First-principles data

- Zr3O5(SO4) (P-3): r²SCAN+rVV10 volume 13.5 Å³ per atom [observed: volume = 13.59 Å³/atom (diffraction)]
- La₄O₄Te₃ (Amm2): HSE06 hybrid DFT net magnetic moment 0.00 μB per atom
- Cs₅Co₂F₁₂ (P4/m): r²SCAN+U formation energy -2.62 eV per atom
- SrCaMg₂Si₂ (P2₁/m): r2SCAN meta-GGA volume 24.0 Å³ per atom
- Fe6CuGa (Fm-3m): r2SCAN meta-GGA formation energy 0.00 eV per atom
- VO(OH) (P2₁2₁2₁): r²SCAN+rVV10 formation energy -2.11 eV per atom
- antifluorite Mg₂Sn: HSE06 hybrid DFT calculated least direct gap 2.05 eV [observed: smallest direct gap = 1.2 eV]
- Li₂ThHg (Fm3̄m): r2SCAN meta-GGA bulk modulus 57 GPa
- Li₂SiO₃ (Cmc2₁): r2SCAN meta-GGA density 2.55 g/cm³, energy above competing phases -42 meV/atom, cohesive energy 5.46 eV/atom [observed: density = 2.48 g/cm³]
- CaUO₄ (P4/mbm), spin polarization neglected: r2SCAN meta-GGA density 7.35 g/cm³, cohesive energy 6.58 eV/atom [observed: CaUO4 (R-3m): density = 7.45 g/cm³]
- Ca2CoO2Br2 (Cmce): r²SCAN+U+rVV10 density 4.30 g/cm³, energy above competing phases 8 meV/atom
- MnFeO₃(OH) (Pmn2₁): r²SCAN+U volume 8.7 Å³ per atom